First-principles data

Formula  Symmetry  Case  Method  Remark  Result  measured
Sn4Se3S5  Cm  -  PBE+D3(BJ)  -  conduction-band effective mass 0.34 m₀  -
Sr3HfTiO7  I4mm  -  MS2  doubtful: it includes the strain energy of another functional's geometry  formation energy -3.35 eV/atom  -
LiIrAu  Imma  uniaxial [100] strain of -3.6%, laterally clamped  BLYP  -  mean density of states in a window of roughly ±0.2 eV centred on EF 0.342 states/eV per atom  -
Sc3InN4  C2/m  +2.25% biaxial strain in the (001) plane, other dimensions held  DFT (r2SCAN)  -  conduction-band effective mass 0.51 m₀  -
Fe3N4  Fd-3m  -  AM05  -  mean density of states in a window of roughly ±0.4 eV centred on EF 0.728 states/eV per atom; spin polarization around the Fermi energy -25.53 %; maximum site-projected spin moment 1.329 μB  -
ZnSnP2 (zinc tin phosphide)  I-42d  at the lattice parameters of ZnSnAs2  HSEsol  -  calculated direct gap Eg,dir 0.993 eV  unstrained ZnSnP2 (I-42d): band gap 1.68 eV
Pb6SeTe5  P-3m1  -2% [11-20] uniaxial strain  DFT (r2SCAN)  -  energy difference ΔE with respect to the unstrained lattice 2.165 meV per atom; uniaxial normal stress (compression negative) -1.014 GPa  -
rock-salt lutetium monosulfide  -  (110)-plane biaxial strain: -1%  PET-OMat-S (machine-learned potential)  -  volume per atom 19.2 Å³/atom  unstrained LuS (Fm-3m): volume 18.85 Å³/atom (diffraction)
infinite-layer CaFeO2  P4/mmm  at the lattice parameters of CaCuO2  PW91+U  -  total density of states (TDOS) at EF 0.080 states/eV per atom; spin polarization around the Fermi energy 33.85 %; maximum site-projected spin moment 3.697 μB  -
Sc4InN5  R-3m  (0001)-plane biaxial strain: -2%  WC  doubtful: the gap is so narrow that the bands may be inverted  conduction-band effective mass 0.34 m₀  -
Ga6Te2Se3S  Cm  -  PBE+D3(BJ)  -  conduction-band effective mass 0.14 m₀  -
Cd4SeTe3  Pmm2  (100)-plane biaxial strain: -4.5%  r2SCAN+rVV10  -  conduction-band effective mass 0.09 m₀  -
beta-silicon nitride  -  starting from the P63/m structure  PBE+D3(BJ)  doubtful: it includes the strain energy of another functional's geometry  formation energy -1.27 eV/atom  formation enthalpy -828 kJ/mol (powder, 298.15 K, fluorine combustion calorimetry)
MoReS4  -  sheet, +1% uniaxial strain along a shortest lattice vector  DFT-PBEsol  -  mean density of states in a window of roughly ±0.2 eV centred on EF 0.528 states/eV per atom; energy difference ΔE with respect to the unstrained lattice 0.955 meV per atom; uniaxial stress (tension positive) 0.958 N/m  -
Co3Cu2  Immm  +1.6% [100] uniaxial strain  MEAM (force field)  -  energy difference ΔE with respect to the unstrained lattice 1.793 meV per atom; uniaxial normal stress (compression negative) 3.050 GPa  -
BaAl2TiO6  P4/mmm  -  rigid-ion Morse (force field)  without LO-TO splitting  highest optical phonon frequency at Γ 856 cm⁻¹  -